Simulation summary

Task: estimate the PBE+D3 result for eulytine (bismuth orthosilicate).
Answer: ΔH$_f$ -2.06 eV/atom

Task: estimate the LDA result for theta-Fe$_4$Al$_{13}$ (C2/m).
Answer: ΔH$_f$ -0.35 eV/atom

Q: What does vdW-DF2 give for CeNi$_2$Al$_3$ (P6/mmm)?
A: The ΔH$_f$ is -0.65 eV/atom.

Task: estimate the MACE-MPA-0 (a learned potential that was trained on PBE), at its own relaxed structure and not DFT's result for L21 Co$_2$VGa.
Answer: ΔH$_f$ -0.30 eV/atom
Measurements on it find a formation enthalpy of -113.6 kJ/mol (powder, 298 K, high-temperature direct synthesis calorimetry).

Task: estimate the r²SCAN result for Y5Si3 (P63/mcm).
Answer: ΔH$_f$ -0.78 eV/atom

Q: What does rev-vdW-DF2 give for antifluorite potassium selenide (Fm-3m)?
A: The ΔH$_f$ is -1.14 eV/atom.
In experiments on it, the formation enthalpy is -372.6 kJ/mol.

Task: estimate the PBE+D3 result for cubic rubidium borohydride (F-43m).
Answer: ΔH$_f$ -0.42 eV/atom
When RbBH4 (Fm-3m) is measured, the formation enthalpy is -246 kJ/mol (298 K).

Q: What does PBE0 give for tetragonal magnesium hydride?
A: The ΔH$_f$ is -0.23 eV/atom.
Measurements on it find a formation enthalpy of -74 kJ/mol (from hydrogen-saturated metal and H2 gas, van't Hoff plot).

Task: estimate the r2SCAN+D4 result for CsBi$_3$Se$_5$ (Pnma).
Answer: ΔH$_f$ -0.67 eV/atom

Q: What does BLYP give for Cs$_2$MgGe$_3$Se$_8$ (P2$_1$2$_1$2$_1$) (remark: it relaxed far from the starting structure)?
A: The ΔH$_f$ is -0.77 eV/atom.

Task: estimate the revPBE result for hydroxyl topaz (Al$_2$SiO$_4$(OH)$_2$) (Pnma).
Answer: ΔH$_f$ -2.20 eV/atom

Task: estimate the PET-OMat (a learned potential that was trained on PBE), at its own relaxed structure and not DFT's result for α-KHF2 (I4/mcm).
Answer: ΔH$_f$ -2.28 eV/atom
When it is measured, the formation enthalpy is -928.4 kJ/mol (298 K).

Q: What does r²SCAN give for Cs$_2$Sb (Pnma)?
A: The ΔH$_f$ is -0.58 eV/atom.

Task: estimate the r²SCAN result for α-nickel(II) sulfide.
Answer: ΔH$_f$ -0.49 eV/atom
Measurements on NiS (P63/mmc) find a formation enthalpy of -92.8 kJ/mol (NiAs type, 298 K).

Q: What does PBEsol give for Tl$_2$Cu$_2$SnS$_4$ (Ibam)?
A: The ΔH$_f$ is -0.31 eV/atom.

Task: estimate the PBEsol result for Ba$_2$GaSe$_4$ (P2$_1$/c).
Answer: ΔH$_f$ -1.44 eV/atom